In2GaP2As (space group P3m1)
functional: r2SCAN
formation energy: -0.4 eV per atom

GaInAl2N4 (space group P2/m)
functional: PBEsol
volume: 10 Å³ per atom

TiF2Br2 (space group Cmmm), (010) plane strained biaxially by -2%
functional: PBE+D3(BJ)
volume: 24 Å³ per atom

Nb3VSe8 (space group P3m1)
functional: RPBE
remark: doubtful: it includes the strain energy of another functional's geometry
formation energy: -0.7 eV per atom

Sr3Hg (space group Fm-3m)
functional: PW91
density of states within about 0.2 eV of the Fermi level: 0.804 states/eV per atom
mean Fermi velocity: 3.356 10⁵ m/s

rhombohedral GeSb2Te4
functional: LDA
remark: doubtful: the gap is so narrow that the bands may be inverted
hole mass (harmonic mean over directions): 0.061 m_e

h-BN, at 1.5 gigapascals
functional: r²SCAN+rVV10
mean electron effective mass: 0.49 electron masses

PtCoGeSi (space group Pmc21), uniaxial strain ε = -1.5% along [100]
functional: SevenNet-l3i5 (machine-learned potential)
volume: 14 Å³ per atom

Sn2GeAl5 (space group P3m1)
functional: PET-MAD-S 1.6 (machine-learned potential)
volume: 22 Å³ per atom

Ni6GaSn (space group P-6m2)
functional: SevenNet-l3i5 (machine-learned potential)
shear modulus (Hill average): 53.42 GPa
Young's modulus (Hill average): 145.3 GPa
elastic constant C11: 247.5 GPa
elastic constant C12: 143.9 GPa
elastic constant C13: 123.8 GPa
elastic constant C33: 276.5 GPa

ScGe2SbTe5 (space group P3m1), (0001) plane strained biaxially by +1.5%
functional: LDA
mean electron effective mass: 0.26 electron masses

orthorhombic perovskite BaTiO3, (010) plane strained biaxially by -0.75%
functional: PET-OMat-S+D3(BJ) (machine-learned potential)
volume: 13 Å³ per atom
lab value: unstrained BaTiO3 (Amm2): volume = 12.87 Å³/atom (diffraction)